According to HSE06, BaVF6 (R-3m) has a largest single-site spin moment (m_max) of 0.837 Bohr magnetons. At the r2SCAN level, Ba2RuAlO6 (Fm-3m) (+4.5% shear strain between [110] and [001]) (remark: not the ground state) shows a largest single-site spin moment (m_max) of 1.686 Bohr magnetons, an E(ε) − E(0) of 10.38 meV/atom and a shearing stress (τ) of 6.002 GPa. At the HSE06 level, RbOsF6 (R-3) shows a largest single-site spin moment (m_max) of 1.727 Bohr magnetons. According to TASK, Ba3NiO4 (R-3c) has a largest single-site spin moment (m_max) of 1.432 Bohr magnetons. At the HSE12s level, MnFe2Ni (I4/mmm) (+2% biaxial strain in the (001) plane, other dimensions held) shows a largest single-site spin moment (m_max) of 4.185 Bohr magnetons. At the MGGAC level, Cu2CoCrO4 (C2/m) shows a largest single-site spin moment (m_max) of 2.792 Bohr magnetons. According to HSE06, Sr2CrNbO6 (C2/m) (at 4 GPa) (remark: not the ground state) has a largest single-site spin moment (m_max) of 2.535 Bohr magnetons. At the PBEsol level, CrIn2SbO8 (Cmmm) (on the lattice of MoIn2SbO8) shows a largest single-site spin moment (m_max) of 0.981 Bohr magnetons. At the optPBE-vdW level, CuCrO2 (cuprous chromite) (Cmcm) (-3% uniaxial strain along [100]) shows a largest single-site spin moment (m_max) of 2.715 Bohr magnetons, an E(ε) − E(0) of 6.782 meV/atom and a uniaxial stress (+ tensile, − compressive) of -6.275 GPa. As measured, CuCrO2 (R-3m) has an ordered moment of 2.8 μB (for Cr, give or take 0.2, the largest moment of an elliptical helix, at 5 K, by neutron diffraction, on a single crystal). According to r2SCAN, Sr2LaFeO6 (Fm-3m) (on the lattice of Ba2LaFeO6) has a largest single-site spin moment (m_max) of 2.612 Bohr magnetons. At the LDA+U level, Ni2SiO4 (Fd-3m) (+3% biaxial strain in the (111) plane) shows a largest single-site spin moment (m_max) of 1.758 Bohr magnetons. As measured, unstrained Ni2SiO4 (Pnma) has an ordered moment of 2.03 μB (for Ni, 2 K, neutron powder diffraction). At the optB86b-vdW level, Li3Cr2MoO6 (C2/m) (remark: doubtful) shows a largest single-site spin moment (m_max) of 2.466 Bohr magnetons.